{"compound": "BaH2O7Br2", "space_group": "C2/c", "system": "S substituting for Br, 1 in 4", "method": "HISS", "theoretical widest gap near the Fermi level [eV]": 3.921, "theoretical gap between filled and empty levels [eV]": 3.921, "net spin moment of the cell [μB]": 1, "largest spin moment on one atom [μB]": 0.140}
{"compound": "InScN2", "space_group": "Pmc2_1, No. 26", "method": "DFT (LDA)", "theoretical widest gap near the Fermi level [eV]": 1.778, "theoretical gap between filled and empty levels [eV]": 1.778}
{"compound": "CaLa2Se4", "space_group": "P2/m, No. 10", "method": "hybrid DFT (HSE06)", "theoretical widest gap near the Fermi level [eV]": 2.035, "theoretical gap between filled and empty levels [eV]": 2.035}
{"compound": "MnBiVO5", "space_group": "P1, No. 1", "system": "Ti_V defect, sublattice concentration 1/4", "method": "DFT-PBEsol", "remark": "doubtful", "theoretical widest gap near the Fermi level [eV]": 0.553, "lab value": "undoped MnBiVO5 (P-1): band gap = 1.8 eV (powder, diffuse reflectance)"}
{"compound": "BaGa2O4 (barium gallate)", "space_group": "Cc, No. 9", "system": "Al_Ga defect (site 1 of 2), sublattice concentration 1/8", "method": "hybrid DFT (HSE06)", "theoretical widest gap near the Fermi level [eV]": 4.733, "theoretical gap between filled and empty levels [eV]": 4.733}
{"compound": "CaInVF6", "space_group": "P312, No. 149", "method": "hybrid DFT (HSE06)", "remark": "doubtful", "theoretical widest gap near the Fermi level [eV]": 3.207}
{"compound": "magnesium aluminum oxide spinel", "space_group": "Fd-3m, No. 227", "system": "S_O defect, sublattice concentration 1/32", "method": "hybrid DFT (HSE06)", "theoretical widest gap near the Fermi level [eV]": 5.938, "theoretical gap between filled and empty levels [eV]": 5.938}
{"compound": "Cs4ZnAs2", "space_group": "R-3m", "method": "hybrid DFT (HSE06)", "theoretical widest gap near the Fermi level [eV]": 1.321, "theoretical gap between filled and empty levels [eV]": 1.321}
{"compound": "MgSc2SnN4", "space_group": "Pmm2, No. 25", "system": "Hf_Sc defect (site 1 of 2), sublattice concentration 1/8", "method": "r2SCAN+rVV10", "theoretical widest gap near the Fermi level [eV]": 0.931, "theoretical gap between filled and empty levels [eV]": 0.000}
{"compound": "Cd4Hg3ZnS8", "space_group": "Pm, No. 6", "method": "hybrid DFT (HSE06)", "theoretical widest gap near the Fermi level [eV]": 1.417, "theoretical gap between filled and empty levels [eV]": 1.417}
{"compound": "wurtzite gallium(III) arsenide", "space_group": "P6_3mc, No. 186", "method": "DFT-PBEsol", "theoretical widest gap near the Fermi level [eV]": 0.438, "theoretical gap between filled and empty levels [eV]": 0.438, "lab value": "GaAs (phase not stated): band gap = 1.43 eV (near room temperature)"}
{"compound": "In2Al3As3Sb2", "space_group": "Imm2, No. 44", "system": "V_Sb^0 defect (next to 4 In), 50-atom supercell", "method": "AM05", "theoretical widest gap near the Fermi level [eV]": 0.737, "theoretical gap between filled and empty levels [eV]": 0.000}
{"compound": "AlSiP", "space_group": "P3m1, No. 156", "system": "Hg_Al defect (next to 3 P and 1 Si), sublattice concentration 1/18", "method": "r2SCAN+D4", "theoretical widest gap near the Fermi level [eV]": 1.103, "theoretical gap between filled and empty levels [eV]": 0.000}
{"compound": "GaAl5PAs5", "space_group": "Pmm2", "system": "Ge substituting for P, 1 in 4", "method": "hybrid DFT (HSE06)", "theoretical widest gap near the Fermi level [eV]": 1.634, "theoretical gap between filled and empty levels [eV]": 0.000}
{"compound": "Cs2UO2Cl4 (cesium uranyl tetrachloride)", "space_group": "C2/m, No. 12", "system": "N_O defect, 12.5% N doping", "method": "DD-r2SCANH", "remark": "doubtful", "theoretical widest gap near the Fermi level [eV]": 4.247}
{"compound": "Li3RuO4", "space_group": "P2/c", "system": "neutral Li vacancy (site 2 of 3), 32-atom cell", "method": "hybrid DFT (HSE06)", "theoretical widest gap near the Fermi level [eV]": 1.358, "theoretical gap between filled and empty levels [eV]": 1.358, "net spin moment of the cell [μB]": 1, "largest spin moment on one atom [μB]": 1.720}
{"compound": "delafossite copper indium oxide", "space_group": "R-3m, No. 166", "method": "HISS", "theoretical widest gap near the Fermi level [eV]": 2.675, "theoretical gap between filled and empty levels [eV]": 2.675}
{"compound": "K3NaAg2As2", "space_group": "Pm", "method": "HSEsol+SOC", "theoretical widest gap near the Fermi level [eV]": 1.449, "theoretical gap between filled and empty levels [eV]": 1.449}
{"compound": "Si8C7Ge", "space_group": "F-43m, No. 216", "system": "Ge_Si^0 defect (3-fold site), 64-atom supercell", "method": "LC-ωPBE", "remark": "doubtful", "theoretical widest gap near the Fermi level [eV]": 4.432, "theoretical gap between filled and empty levels [eV]": 4.432}
{"compound": "BiIn3Se6", "space_group": "P2_1/m, No. 11", "system": "Hf_Bi defect, sublattice concentration 1/4", "method": "rVV10", "theoretical widest gap near the Fermi level [eV]": 0.566, "theoretical gap between filled and empty levels [eV]": 0.000}
{"compound": "rhombohedral lanthanum aluminum oxide", "space_group": "R-3c, No. 167", "system": "Ga_Al defect, sublattice concentration 1/8", "method": "TASK", "theoretical widest gap near the Fermi level [eV]": 5.306, "theoretical gap between filled and empty levels [eV]": 5.306, "lab value": "undoped LaAlO3 (perovskite, R-3c): band gap = 5.6 eV"}
{"compound": "Zn3Al2Zr3N8", "space_group": "Cm, No. 8", "system": "Zn_i^0 defect, 32-atom supercell", "method": "HSE03", "theoretical widest gap near the Fermi level [eV]": 1.246, "theoretical gap between filled and empty levels [eV]": 0.951}
{"compound": "delafossite ScCuO2", "space_group": "R-3m, No. 166", "system": "In_Sc defect, 25% In doping", "method": "DFT (LDA)", "theoretical widest gap near the Fermi level [eV]": 1.804, "theoretical gap between filled and empty levels [eV]": 1.804, "lab value": "undoped ScCuO2 (3-layer polytype, R-3m): optical gap = 3.88 eV (powder, UV-vis absorption spectra)"}
{"compound": "Hf2ZrTiO8", "space_group": "P-42m, No. 111", "system": "Zr_i^0 defect, 24-atom supercell", "method": "hybrid DFT (HSE06)", "theoretical widest gap near the Fermi level [eV]": 2.996, "theoretical gap between filled and empty levels [eV]": 1.831}